DFT results

[r²SCAN] Nb₅Sb₄(120) (space group I4/m): surface energy per unit area = 0.95 J/m2
[r²SCAN] Sc₂Sn₂O₇(111) (space group P2₁/c): ionization energy = 6.75 eV
[DD-RSH-CAM with spin-orbit coupling] LaBi5O9 (space group Cm): calculated energy gap = 2.52 eV
[linear response in r2SCAN] ZrNb₅C₆ (space group C2/m): electron-phonon coupling constant = 0.84
[Meep, on r2SCAN+rVV10 with the gap of HSE06] chalcopyrite MgSnSb₂: wire-grid polarizer extinction ratio at 193 nm = 13.5 dB, transmission of the wire grid at 193 nm = 30 %
[HSE] tarapacaite (potassium chromate): calculated energy gap = 4.52 eV
[r²SCAN] LaPd4Sb2 (space group P42/mnm): modulus of rigidity = 38 GPa, elastic modulus = 103 GPa
[r2SCAN, with independent particles] CaMg2Ga2Sn2 (space group Immm): k_film(193 nm) = 2.07, 193 nm refractive index (RI) of the film = 0.59
[r²SCAN] KSn₂ (space group P3̄m1): cell volume per atom = 36.7 Å^3/atom
[r²SCAN] ZnAlON(110) (space group Pmc2₁): surface energy per unit area = 1.79 J/m2
[r²SCAN] LaCuSbO (space group P4/nmm): bulk modulus B0 = 70 GPa
[AMSET without the carriers' screening of phonons (r2SCAN's bands fitted to HSE06's, with spin-orbit coupling)] CuCd₂AlSe₂S₂ (space group Cm): μe (AMSET, 600 K) = 71 cm²/Vs, AMSET-calculated power factor (PF) at 600 K, maximised over electron concentration = 3.6 μW/(cm K²), n-type Seebeck coefficient S (10¹⁹ cm⁻³, 600 K, AMSET) = -192 μV K⁻¹, maximum n-type thermoelectric figure of merit at 600 K for an assumed κL = 0.19, electron mobility μe at 600 K along the second-highest-mobility axis (AMSET) = 72 cm²/Vs, inverse electron lifetime due to polar phonons in the impurity-free crystal at 600 K = 111.2 per ps
[r²SCAN] TaNbCu2Al2 (space group Amm2): modulus of rigidity = 108 GPa, elastic modulus = 270 GPa
[derived from AMSET without the carriers' screening of phonons (r2SCAN's bands fitted to HSE06's, with spin-orbit coupling), and from the phonons' Boltzmann equation (r2SCAN+rVV10)] SrBi₂Te₄ (space group R3̄m): ZT_max (n-type, T = 900 K, κph scaled from 300 K) = 0.399
[r²SCAN] Zr₈C₅ (space group R3̄m), spin-unpolarized: modulus of rigidity = 101 GPa, elastic modulus = 250 GPa
[B3LYP] PbTi₂O₆ (space group P3̄1m): net magnetization = 0.00 μ_B/atom
[r²SCAN] TaMnP (space group Pnma): modulus of rigidity = 126 GPa, elastic modulus = 312 GPa
[r2SCAN+U] La2MnZrO6 (space group P21/c): density = 6.26 g/cc, ΔE vs. competing phases = 2 meV per atom
[r2SCAN+U] AgMn₂(PO₄)₂ (space group P1̄): density = 4.14 g/cc, ΔE vs. competing phases = 12 meV per atom
[r2SCAN+U] TlCrO₃ (space group Pnma): enthalpy of formation = -1.61 eV per atom
[r²SCAN] CoRu₃(101̄0) (space group P6₃/mmc): workfunction = 4.85 eV
[r²SCAN] BiGaTeO₆ (space group P312): modulus of rigidity = 68 GPa, elastic modulus = 178 GPa
[r2SCAN+U] Li2NiO3 (space group C2/m), temperature: 600, carriers: holes, doping: 19: effective phonon energy for polar optical scattering = 64 meV, longitudinal elastic modulus (AMSET input) = 256 GPa
[HSE] V2Te2O9 (space group Fdd2): calculated energy gap = 3.75 eV [experiment: band gap = 2.0 eV (single crystal, absorption edge)]
[r²SCAN] Cu₃Se₂S(010) (space group Cmcm): workfunction = 5.10 eV
[GGA-PBEsol] Nb₄CrSi₃(411) (space group I4/mcm), spin-unpolarized: surface energy per unit area = 2.62 J/m2
[a fit to the RPA's screening (on r2SCAN's bands)] Cd3ZnS4 (space group I-42m): range-separation parameter of the model dielectric function = 1.24 Å⁻¹
[r2SCAN+rVV10] MgZn2Te3 (space group Cmc21): modulus of rigidity = 19 GPa, elastic modulus = 51 GPa
[r²SCAN] InHf₄N₃ (space group P6̄m2): cell volume per atom = 14.2 Å^3/atom
[an optimally tuned hybrid (PBE-based)] CaMg₂P₂ (space group P3̄m1): calculated Eg^dir − Eg (optimally tuned hybrid) = 1.13 eV, SR exact-exchange weight from optimal tuning = 26.6 %, spread of the WF selected for tuning = 3.02 Å²
[r2SCAN+rVV10] orthorhombic Sr2Ge (space group Pnma): bulk modulus B0 = 31 GPa
[the bands' velocities (r2SCAN, with PBEsol's spin-orbit correction)] CaAuGa (space group Pnma): Drude plasma energy at the r2SCAN level, with any correction for the spin-orbit interaction = 3.64 eV